Benchmark for C7H5ClN4 (P-1)

Volume
- calculated, r2SCAN+rVV10: 10.86 Å³/atom
- lab: 11.77 Å³/atom (296 K, diffraction)